Formula	Space group	Case	expt.	Theory	Result
Mn2CoZn	P4/mmm	-	-	r²SCAN	density ρ 7.48 g/cm³; formation energy with respect to competing phases 37 meV per atom; cohesion energy 3.31 eV atom⁻¹; electronic DOS g(E_F) 0.47 per eV per atom
ScMgNi5	R3m	-	-	r²SCAN	largest atomic magnetic moment 0.73 μ_B; volume magnetization μ_0M 0.16 T; spin polarization ratio at the Fermi energy (absolute value) 47 %
WB6	R-3m	-	-	r²SCAN	magnetic moment 0.00 μB/atom
Sr2FeAlO5	Ima2	-	-	r2SCAN+U	density ρ 4.75 g/cm³; formation energy with respect to competing phases 3 meV per atom
Ba2FeNi2N2	Cmce	-	-	r²SCAN	magnetic moment 0.00 μB/atom
Ti11B18C2	R-3m	-	-	r²SCAN	incompressibility 260 GPa
Sr3MnO4	Pca21	-	-	r²SCAN	density ρ 4.92 g/cm³; formation energy with respect to competing phases 52 meV per atom; cohesion energy 5.19 eV atom⁻¹
double perovskite Ba2MnWO6	-	-	ordered moment 4.5 μB (for Mn, give or take 0.1, at 2 K, by neutron diffraction, on a powder)	r2SCAN+U	largest atomic magnetic moment 4.24 μ_B; volume magnetization μ_0M 0.00 T; energy change from FM to the most stable non-FM ordering -8 meV per magnetic atom
Hf3P4	Amm2	-	-	r2SCAN+rVV10	heat of formation -1.22 eV atom⁻¹
Sc4CS3	I4/mmm	-	-	r²SCAN	density ρ 3.59 g/cm³; formation energy with respect to competing phases 75 meV per atom; electronic DOS g(E_F) 0.36 per eV per atom
K2TiAs2	Ibam	-	-	r²SCAN	magnetic moment 0.00 μB/atom
BaBe(CO3)2	C2	-	-	HSE	HSE06 Young's modulus 49 GPa; shear modulus 19 GPa; bulk modulus 37 GPa; modulus of rigidity for the most compliant shear plane and direction 4.1 GPa; ratio of minimum linear compressibility to volume compressibility -15.9 %
NiCu2GeP4	I-4	-	-	r2SCAN+rVV10	density ρ 4.59 g/cm³; formation energy with respect to competing phases 248 meV per atom; cohesion energy 3.93 eV atom⁻¹; electronic DOS g(E_F) 0.57 per eV per atom
LiBaB8	P4mm	-	-	r²SCAN	incompressibility 146 GPa
SrBC2	P21/c	-	-	derived from diffusion Monte Carlo on cohesion (with LDA's fixed nodes) and from the RPA on formation and cohesion (on r2SCAN's orbitals)	RPA underestimation of the cohesive energy 0.33 eV atom⁻¹
Ba3SiSe5	I4/mcm	(101) surface	-	r²SCAN	surface energy 0.45 J/m2